We ran DFT-PBE on Mn3O2S (space group Cc) and found that its formation enthalpy is -1.11 eV per atom. We ran HSE06+D3 on C$_{4}$N$_{4}$S$_{4}$ (space group C2/m) and found that its formation enthalpy is 0.32 eV per atom. When orthorhombic BaSrHf2Te6 (space group Pmn2_1) is calculated with r2SCAN+rVV10, the formation enthalpy is -1.39 eV per atom. When Ca$_{4}$TiSn$_{3}$O$_{12}$ (space group R3) is calculated with DFT-HSE06, the formation enthalpy is -2.52 eV per atom. We ran DFT-PBE on Li8SiAs (space group P-3m1) and found that its formation enthalpy is -0.39 eV per atom. When MnCrAsO6 (space group P-421m) is calculated with r2SCAN+U, the formation enthalpy is -1.83 eV per atom. We ran r2SCAN+rVV10 on silver bismuth tetraiodide (AgBiI$_{4}$) (space group Imma) and found that its formation enthalpy is -0.41 eV per atom. We ran DFT-r2SCAN on Co$_{3}$Ni (space group P6$_{3}$/mmc) and found that its formation enthalpy is -0.02 eV per atom. When RbNaSiF$_{6}$ (space group F-43m) is calculated with DFT-r2SCAN, the formation enthalpy is -3.35 eV per atom. We ran HSEsol on LaLuN$_{2}$ (space group R-3m) and found that its formation enthalpy is -1.65 eV per atom. We ran r2SCAN+rVV10 on Ba3PbBr8 (space group Pm-3m) and found that its formation enthalpy is -2.15 eV per atom. We ran r2SCAN+rVV10 on Ba$_{2}$EuSbO$_{6}$ (space group I4/m) and found that its formation enthalpy is -2.83 eV per atom. When NaBa$_{2}$IrO$_{6}$ (space group Fm-3m) is calculated with DFT-r2SCAN, the formation enthalpy is -1.98 eV per atom. We ran r2SCAN+rVV10 on Li$_{2}$EuSiO$_{4}$ (space group I-42m) and found that its formation enthalpy is -2.90 eV per atom. We ran r2SCAN+rVV10 on CaVP$_{2}$Se$_{6}$ (space group R3) and found that its formation enthalpy is -0.79 eV per atom. We ran DFT-PBE on Er$_{7}$Ni$_{2}$Te$_{2}$ (space group Imm2) and found that its formation enthalpy is -0.68 eV per atom. When cubic CsSnCl3 (space group Pm-3m) is calculated with DFT-r2SCAN, the formation enthalpy is -1.64 eV per atom. When cesium arsenide (Cs$_{3}$As) (space group Fm-3m) is calculated with r2SCAN+rVV10, the formation enthalpy is -0.46 eV per atom. We ran DFT-r2SCAN on Li$_{4}$Ca$_{3}$Si$_{2}$N$_{6}$ (space group P-1) and found that its formation enthalpy is -1.15 eV per atom. When YCu$_{4}$Hg (space group F-43m) is calculated with DFT-r2SCAN, the formation enthalpy is -0.25 eV per atom. When LiHg$_{3}$ (space group P6$_{3}$/mmc) is calculated with DFT-r2SCAN, the formation enthalpy is -0.20 eV per atom. As measured, LiHg3 (P63/mmc) has a formation enthalpy of -112.1 kJ/mol (291 K, thermochemical data quoted from Bichowsky and Rossini). We ran r2SCAN+U on Ni$_{2}$F$_{5}$ (space group C2/c) and found that its formation enthalpy is -1.94 eV per atom. We ran DFT-r2SCAN on Ba$_{2}$MnZn$_{2}$As$_{2}$O$_{2}$ (space group I4/mmm) and found that its formation enthalpy is -1.55 eV per atom. We ran DFT-HSE06 on K$_{2}$NiPdF$_{6}$ (space group P4/mmm) and found that its formation enthalpy is -2.35 eV per atom.